First-principles data

We ran rVV10 on monoclinic Sb4Te4SeS (P2/m) and found that its atomic volume is 32 A^3/atom.
We ran HSE06 on scheelite YNbO4 and found that its calculated direct gap Eg,dir is 5.744 eV. Experimentally, YNbO4 (monoclinic fergusonite, C2/c) has a band gap of 4.56 eV (powder, 300 K, diffuse reflectance).
We ran r²SCAN on Ti3NbAl4 (C2/m) and found that its calculated bandgap energy is 0.0 eV.
When monoclinic Ga4TeSeS2 (Cm) (+2% biaxial strain in the (100) plane, other dimensions held) is calculated with r2SCAN+D3(BJ), the calculated bandgap energy is 1.0 eV.